Crystal; Symmetry; Theory; Volume [Å³ per atom]; measured
Zr2NbN3; I4/mmm; r2SCAN; 11.6; -
BaThS3; Pnma; r2SCAN; 30.0; -
CuRu2O6; Immm, orthorhombic; r2SCAN+U; 10.9; -
Cs6RbSiAs7S15; P1; r2SCAN; 33.2; -
UAl3; Pm-3m; r2SCAN; 19.7; volume = 19.23 Å³/atom (diffraction)
Mg7Hg7ZnTcSe8S8; Pm, monoclinic; r2SCAN+rVV10; 25.0; -
Pd7SnSi2; I4/mmm, tetragonal; r2SCAN; 15.6; -
K2Ag; P-3m1, trigonal; r2SCAN+rVV10; 51.4; -
TaW2Mo2; R-3m, rhombohedral; r2SCAN; 16.1; -
TiAl2Si; P42/mmc; r2SCAN; 14.6; -
Ti3B2N2; R-3m, rhombohedral; r2SCAN; 9.1; -
Ag16Cd8SnGe8S31; P1, triclinic; r2SCANh; 23.2; -
ordered Mg0.5Hg0.5SiP2; I-4, tetragonal; r2SCAN; 21.0; -
OsSiTe; P21/c, monoclinic; r2SCANh; 18.5; -
Rh2FeGa; Fm-3m; r2SCAN; 13.4; -
(C3AsN3F8)3(C3AsN3IF7); P1, triclinic; HSE06+D3; 14.3; -
Sr2TaMoO6; I4/m, tetragonal; r2SCAN+U; 13.1; -
NaTaN2; Fd-3m; r2SCAN; 11.4; -
Cu4TiS4; I-42m, tetragonal; r2SCAN+rVV10; 16.9; -
NbGe; P213, cubic; r2SCAN; 16.9; -
GaHf4S8; R-3m; r2SCAN; 24.4; -
Tl2SnB6O12; R-3, rhombohedral; r2SCAN; 12.3; -
MnIr3Ga2; Immm, orthorhombic; r2SCAN; 13.9; -
Ta3Ir; Pm-3n, cubic; PBEsol; 16.7; -